tetragonal Ca2FeO3Cl (P4/nmm) | r2SCAN | theoretical density: 3.63 g cm⁻³ | energy above the convex hull of competing phases: 2 meV per atom | E_coh per atom: 5.27 eV atom⁻¹
orthorhombic Rb2MnS2 (Ibam) | HSE06 | calculated smallest direct band-gap energy E_g,dir: 3.61 eV
columbite-type SnO2 | r2SCAN+rVV10 | calculated smallest direct band-gap energy E_g,dir: 2.13 eV; vs experimental value: SnO2 (Pbcn): band gap 3.74 eV (film, optical transmission)
tetragonal ZrNi2ZnSb2 (I-42d) | PBE | volume per atom: 18.7 Å³/atom
monoclinic Fe2O3 (C2) | PBE | volume per atom: 10.9 Å³/atom; vs experimental value: Fe2O3 (R-3c): volume 10.06 Å³/atom (diffraction)
cubic HfCoP (F-43m) | r2SCAN | volume per atom: 14.9 Å³/atom
triclinic K2Mg(CO3)(HCO3)2·H2O (P1) | PBE0 | calculated smallest direct band-gap energy E_g,dir: 6.65 eV | theoretical density: 2.00 g cm⁻³
orthorhombic Mn2B (Fddd) | PBE | K_0: 258 GPa
monoclinic LiSr2SiO4F (P21/m) | HSE06 | calculated energy gap: 6.73 eV
Y2MnSi2 (Ibam) | r2SCAN | theoretical density: 4.29 g cm⁻³ | energy above the convex hull of competing phases: 160 meV per atom | E_coh per atom: 4.78 eV atom⁻¹ | Fermi-level density of states: 0.16 per eV per atom
monoclinic MnSnO2 (Cc) | r2SCAN+U | largest altermagnetic band splitting: 0.38 eV | mean altermagnetic band splitting: 0.096 eV | energy gain of the most stable altermagnetic configuration over the lowest non-altermagnetic one: 21.4 meV per magnetic atom
monoclinic BeIF (P21/c) | HSE06+D3 | volume per atom: 22.2 Å³/atom
tetragonal TaVOs (I4mm) | r2SCAN | theoretical density: 15.58 g cm⁻³ | E_coh per atom: 7.27 eV atom⁻¹ | Fermi-level density of states: 0.62 per eV per atom
monoclinic Y5Co2C8Cl2 (Pm) | PBE | E_form: -0.63 eV atom⁻¹
Al2SiO2N2 (P21/m) | PBE | E_form: -1.98 eV atom⁻¹
triclinic Y2Hf5O13 (P1) | PBE | volume per atom: 12.1 Å³/atom
tetragonal IrAu3Zn5 (I4mm) | r2SCAN | E_form: -0.22 eV atom⁻¹
rhombohedral WCl6 (R-3) | HSE06 | calculated energy gap: 2.59 eV
orthorhombic Na2MnO2 (Cccm) | r2SCAN | largest atomic magnetic moment: 3.74 Bohr magnetons | magnetisation μ_0M: 0.00 T | magnetic energy difference ΔE = E_other − E_FM (lowest-energy other order): -190 meV per magnetic atom
tetragonal U2N2Te (I4/mmm) | r2SCAN | calculated energy gap: 0.00 eV
HfTiF8 (C2/c) | HSE06 | calculated smallest direct band-gap energy E_g,dir: 6.28 eV
BaCo2O4 (Cmc21) | r2SCAN+U | volume per atom: 15.1 Å³/atom
VMo2N3 (P-6m2) | r2SCAN | theoretical density: 8.33 g cm⁻³ | E_coh per atom: 5.83 eV atom⁻¹ | Fermi-level density of states: 0.33 per eV per atom
rhombohedral Pd2Sn3Bi (R3m) | r2SCAN | volume per atom: 23.7 Å³/atom
rhombohedral Ca3MnNi8 (R3m) | r2SCAN | magnetization M: 0.55 μB/atom
CuBe2AlS4 (Pc) | PBE | magnetization M: 0.00 μB/atom
triclinic Ba2Ge5S12 (P1) | HSE06 | calculated energy gap: 2.63 eV
orthorhombic KFeF4 (Pmm2) | PBE | theoretical density: 2.94 g cm⁻³ | energy above the convex hull of competing phases: 68 meV per atom | E_coh per atom: 4.14 eV atom⁻¹ | Fermi-level density of states: 0.45 per eV per atom
rhombohedral Zr2Ni2AlSb (R3m) | r2SCAN | volume per atom: 18.2 Å³/atom
Zr2Mo2I5Cl9 (P1) | r2SCAN+U | magnetization M: 0.00 μB/atom
NaBeSb (P213) | r2SCAN | volume per atom: 24.0 Å³/atom; vs experimental value: NaBeSb (P63/mmc): volume 23.10 Å³/atom (diffraction)
β-NiGa | the RPA on formation and cohesion (on PBEsol's orbitals) | RPA formation energy: -0.37 eV atom⁻¹; vs experimental value: formation enthalpy -91 kJ/mol, or -0.47 eV/atom (B2)